Computed values

Formula & Space group & experiment & Method & Remark & Result \\
\hline
RaOs₂O₆ & Cmcm & - & r2SCAN & - & density 9.23 g/cm3; energy relative to competing phases 31 meV/atom; E_coh 5.49 eV/atom \\
LiSnF₃ & R3m & - & r²SCAN+rVV10 & - & net spin moment 0.00 μB per atom \\
YNi₄B & P6/mmm & - & PBE & - & enthalpy of formation -0.49 eV/atom \\
Li₄AgI₅ & I4̄ & - & r²SCAN+rVV10 & - & V/N 32.4 Å³/atom \\
Ba₂Pt & R3̄m & - & the RPA on formation and cohesion (on PBEsol's orbitals) & - & formation energy E_f at the RPA level -0.62 eV/atom \\
CrAsO3 & P6322 & - & r²SCAN+rVV10 & - & enthalpy of formation -1.90 eV/atom \\
hexagonal La2O3 & P-3m1 & density 6.58 g/cm³, cohesive energy 7.03 eV per atom (with the zero-point motion left in, extrapolated to 0 K, from enthalpies of formation and atomisation) & r²SCAN+rVV10 & - & density 6.66 g/cm3; energy relative to competing phases -453 meV/atom; E_coh 7.14 eV/atom \\
cubic Sr₂NiWO₆ & - & Sr2NiWO6 (I4/m): volume 12.22 Å³/atom (diffraction) & r²SCAN+U & - & V/N 12.3 Å³/atom \\
CoMn₂WO₆ & R3 & - & r²SCAN+U & - & net spin moment 0.00 μB per atom \\
Ba₃Al₂P₄ & C2/c & - & r²SCAN+rVV10 & - & V/N 27.6 Å³/atom \\
Fe₂UO₆ & P2₁ & - & r2SCAN & - & net spin moment 0.00 μB per atom \\
monoclinic MoO₂ & P2₁/c & - & PBEsol & - & net spin moment 0.00 μB per atom \\
KNaThF₆ & P3̄ & density 4.987 g/cm³ (X-ray density, X-ray diffraction) & PBE & - & density 4.79 g/cm3; energy relative to competing phases -6 meV/atom; E_coh 5.27 eV/atom \\
CsFeO₂ & Pca2₁ & - & HSE06 & - & enthalpy of formation -1.74 eV/atom \\
jarosite-type NaV₃(SO₄)₂(OH)₆ & - & - & r²SCAN+U & the magnetic order is undecided & net spin moment 0.23 μB per atom \\
Bi₂CuO₄ & I4cm & - & r2SCAN & - & theoretical smallest direct gap 1.49 eV \\